{"formula": "TlYSSe", "sg": "P6̄m2", "case": "-2.4% uniaxial strain along [0001]", "xc": "PBEsol", "static dielectric constant κ": 21}
{"formula": "half-Heusler RhZrSb", "xc": "PBEsol", "birefringence Δn (ne − no)": 0.000}
{"formula": "AlGeTe₃", "sg": "C2/m", "xc": "r²SCAN+rVV10", "remark": "doubtful", "effective mass of electrons [m₀]": 0.34}
{"formula": "Al₄In₂P₅As", "sg": "P3m1", "xc": "r2SCAN", "hole eff. mass (directional harmonic avg.) [m₀]": 0.354}
{"formula": "WMoCuPt", "sg": "Pmmm", "xc": "PBEsol+DMFT", "largest lasting magnetic moment of any d shell in the paramagnetic regime [Bohr magnetons]": 0.141, "largest equal-time local magnetic moment of any d shell [Bohr magnetons]": 1.747, "mass enhancement m*/m": 1.061}
{"formula": "SrYPt₂ intermetallic", "sg": "Amm2", "xc": "PET-MAD-S 1.6 (machine-learned potential)", "formation energy [eV atom⁻¹]": -1.1}
{"formula": "ilmenite-type TiMgO₃", "case": "-4.5% uniaxial strain along [0001]", "xc": "HSE06", "theoretical Eg (direct) [eV]": 5.277, "measured": "unstrained TiMgO3 (R-3): band gap = 3.7 eV (298 K)"}
{"formula": "hexagonal TiZnO₃", "case": "+0.75% uniaxial strain along [0001]", "xc": "rigid-ion Morse (force field)", "atomic volume [Å³/atom]": 10}
{"formula": "Mo₄TaCN₄", "sg": "P3m1", "xc": "mBEEF", "remark": "doubtful: it includes the strain energy of another functional's geometry", "formation energy [eV atom⁻¹]": -0.4}
{"formula": "Ca₂SrSSe₂", "sg": "Immm", "case": "-3.6% biaxial strain in the (001) plane", "xc": "HSE06", "lowest zone-center optical phonon frequency (negative if imaginary) [cm-1]": 109.1}
{"formula": "MgLaScIn intermetallic", "sg": "F4̄3m", "xc": "SG4", "atomic volume [Å³/atom]": 26}
{"formula": "LuAsO4", "sg": "P4/nbm", "xc": "AM05", "atomic volume [Å³/atom]": 11, "measured": "LuAsO4 (I41/amd): volume = 12.53 Å³/atom (diffraction)"}
{"formula": "Ruddlesden-Popper SnBa₂O₄", "sg": "I4/mmm", "case": "+4.5% uniaxial strain along [100], other dimensions held", "xc": "PBEsol", "total energy per atom referenced to zero strain [meV/atom]": 16.60, "longitudinal stress in uniaxial tension (+) or compression (−) [GPa]": 7.114}
{"formula": "Al₃InP₂As₂", "sg": "R3m", "case": "-1% biaxial strain in the (0001) plane", "xc": "PBEsol", "lowest zone-center optical phonon frequency (negative if imaginary) [cm-1]": 49.61, "average ε∞": 9.490, "long-wavelength refractive index n∞ averaged over polarisation directions": 3.081, "birefringence Δn (ne − no)": 0.048}
{"formula": "TaNa₃Se₃S", "sg": "Cm", "xc": "PBEsol", "bulk modulus K [GPa]": 21}
{"formula": "In₄NP₂As", "sg": "Pm", "xc": "r2SCAN", "remark": "without LO-TO splitting", "ω_max(Γ) [cm-1]": 490}
{"formula": "CuAg2SnSe4", "sg": "I-4", "xc": "HSE06", "theoretical bandgap energy [eV]": 0.0}
{"formula": "ZnMg₃Se₃Te", "sg": "Pm", "case": "on the lattice of Cd3ZnSe3Te", "xc": "PET-OMat-S (machine-learned potential)", "remark": "without LO-TO splitting", "ω_max(Γ) [cm-1]": 263}
{"formula": "Sr6ZrSe8", "sg": "Fm-3m", "case": "on the lattice of Ca6ZrSe8", "xc": "DSH", "theoretical bandgap energy [eV]": 3.1}
{"formula": "TlSe-type GaInTe₂", "sg": "I4/mcm", "xc": "vdW-DF-cx", "atomic volume [Å³/atom]": 29}
{"formula": "tantalum oxide (Ta₂O₅)", "sg": "Cmmm", "case": "+2.4% biaxial strain in the (010) plane", "xc": "DD-RSH-CAM", "theoretical bandgap energy [eV]": 4.3, "measured": "unstrained Ta2O5 (phase not stated): band gap = 4.0 eV"}
{"formula": "potassium barium gallium oxide (KBaGaO₃)", "sg": "C2/m", "xc": "r2SCAN", "formation energy [eV atom⁻¹]": -2.1}
{"formula": "HgCdSb₂As₂", "sg": "Pm", "xc": "PBEsol", "density of states within about 0.4 eV of the Fermi energy [states/eV per atom]": 0.377, "highest Gamma-point phonon wavenumber of the calculated cell [cm-1]": 173.5, "excess enthalpy over a mechanical mixture of R3m HgSbAs and R3m CdSbAs [meV/atom]": 3.383}
{"formula": "lanthanum yttrium oxide (LaYO₄)", "sg": "P1", "case": "+4.5% biaxial strain in the (010) plane, other dimensions held", "xc": "PBEsol0", "theoretical bandgap energy [eV]": 5.0}